Simulation summary

When C9H14Br4 (P-1) is calculated with r²SCAN+rVV10, the formation energy per atom is -0.11 eV/atom. When Ca2Au3Sb (Fmmm) is calculated with r²SCAN, the formation energy per atom is -0.80 eV/atom. We ran r²SCAN on Ni7Ge8 (P2/m) and found that its formation energy per atom is -0.21 eV/atom. We ran r²SCAN+rVV10 on Tl2ReI2Cl4 (C2/m) and found that its formation energy per atom is -0.88 eV/atom. When SrNiRuSi2 (I-4m2) is calculated with r²SCAN, the formation energy per atom is -0.65 eV/atom. When SrLa4Si3O13 (P63) is calculated with r²SCAN, the formation energy per atom is -3.56 eV/atom. When FeRh2Pt9 (P4/mmm) is calculated with r²SCAN, the formation energy per atom is -0.11 eV/atom. When Y3ScP4 (Cmmm) is calculated with r²SCAN, the formation energy per atom is -1.80 eV/atom. When RbLiSiAs2 (C2/m) is calculated with r²SCAN+rVV10, the formation energy per atom is -0.55 eV/atom. We ran r²SCAN on IrPt2 (P-3m1) and found that its formation energy per atom is 0.06 eV/atom. We ran r²SCAN on TaNb6Pt (Pm-3) and found that its formation energy per atom is -0.23 eV/atom. When YNi3B2 (P6/mmm) is calculated with r²SCAN, the formation energy per atom is -0.46 eV/atom. We ran r²SCAN on Ta5W2 (R-3m) and found that its formation energy per atom is -0.07 eV/atom. When C18H18O2 (P-1) is calculated with r²SCAN+rVV10, the formation energy per atom is -0.13 eV/atom. We ran r²SCAN on MnGa6 (P21/m) and found that its formation energy per atom is 0.00 eV/atom. When Ba2Pd4BiAs3 (P-4m2) is calculated with r²SCAN, the formation energy per atom is -0.77 eV/atom. We ran r²SCAN on CaLa2SnC (P4/mmm) and found that its formation energy per atom is -0.59 eV/atom. We ran r²SCAN on CsH2BrF8 (C2/m) and found that its formation energy per atom is -1.58 eV/atom. We ran r²SCAN+rVV10 on C16H10F2O3 (P-1) and found that its formation energy per atom is -0.26 eV/atom. When Sc3AgN (Imma) is calculated with r²SCAN, the formation energy per atom is -1.02 eV/atom. When pyrite-type RuO2 is calculated with r²SCAN, the formation energy per atom is -1.12 eV/atom. When RuO2 (P42/mnm) is measured, the formation enthalpy is -305.1 kJ/mol (298 K, Kubaschewski thermochemical tables). We ran r²SCAN on Ba4CeZr3O12 (Im-3m) and found that its formation energy per atom is -3.53 eV/atom. We ran r²SCAN on Ce2CrRhP2O2 (P-4m2) and found that its formation energy per atom is -2.19 eV/atom. We ran r²SCAN+rVV10 on Rb3CrS3 (P-1) and found that its formation energy per atom is -1.21 eV/atom.